Q: What does GGA-PBE give for half-Heusler NiHoSb (remark: 4f levels left out)?
A: The calculated smallest valence-to-conduction band separation at the same k-point is 1.16 eV.

When YLiF4 (I41/a) is measured, the highest zone-centre phonon is 447 cm⁻¹ (Raman).
Task: estimate the r2SCAN+rVV10 result for YLiF4 (I41/a, No. 88) (remark: without LO-TO splitting).
Answer: maximum zone-center phonon frequency (no LO-TO splitting) 490 cm⁻¹

In the lab, RhPb (P6/mmm) shows a formation enthalpy of -33 kJ/mol (high-temperature direct synthesis calorimetry).
Q: What does PET-OMat (a learned potential that was trained on PBE), at its own relaxed structure and not DFT's give for RhPb (P6/mmm)?
A: The ΔH_f is -0.07 eV per atom.

Q: What does LAK give for covellite CuS (P63/mmc)?
A: The calculated band gap E_g is 0.00 eV.

Q: What does GGA-PBE give for Na2Ti2As2O (I4/mmm)?
A: The spin magnetic moment of Ti is 0.34 μ_B.

Q: What does BEEF-vdW give for K2NiF4-type ZrBa2S4?
A: The calculated band gap E_g is 0.75 eV.

Q: What does revPBE+D3 give for TiLi2GeO5 (P4/nmm, No. 129) (remark: of the electrons alone, at long wavelengths)?
A: The refractive index is 1.93 and the n_max − n_min is 0.0913.

Measurements on Li3N (P6/mmm) find a band gap of 2.2 eV (300 K).
Task: estimate the B3LYP result for Li3N (P6/mmm).
Answer: calculated band gap E_g 2.67 eV

In the lab, ZrCl4 (P2/c) shows a volume of 27.82 Å³/atom (diffraction).
Task: estimate the GGA-PBE result for ZrCl4 (P2/c, No. 13).
Answer: V/N 35.8 Å³/atom

Measurements on Pt3Ta (P21/m) find a volume of 15.35 Å³/atom (diffraction).
Task: estimate the GGA-PBEsol result for Pt3Ta (P21/m, No. 11).
Answer: V/N 15.4 Å³/atom

Measurements on NiP2 (C2/c) find an optical gap of 0.73 eV (298 K).
Q: What does r2SCANh give for monoclinic NiP2 (on the r2SCAN structure)?
A: The calculated band gap E_g is 1.12 eV.

Q: What does r2SCAN+D3 give for Sn2Rh (I4/mcm, No. 140)?
A: The ΔH_f is -0.40 eV per atom.

Experiment gives Bi7O5F11 (C2) a band gap of 4.05 eV (UV-vis diffuse reflectance).
Q: What does G0W0@r2SCAN, plus r2SCAN's shift by spin-orbit coupling give for Bi7O5F11 (C2, No. 5) (on the r2SCAN structure)?
A: The calculated smallest valence-to-conduction band separation at the same k-point is 5.49 eV.

When RhSe2 (Pa-3) is measured, a = 6.002 Å (pyrite).
Q: What does HSE06+D3 give for pyrite-type RhSe2?
A: The unit-cell parameter a is 5.935 Å.

Task: estimate the r²SCAN result for ZrSiS (P4/nmm).
Answer: compressional wave velocity v_p 7.28 km s⁻¹, transverse speed of sound 4.39 km s⁻¹ and Debye characteristic temperature 559 K

Task: estimate the vdW-DF-cx result for body-centered orthorhombic BeH2.
Answer: stiffness matrix element C33 90.6 GPa, stiffness matrix element C44 31.1 GPa and stiffness matrix element C66 24.8 GPa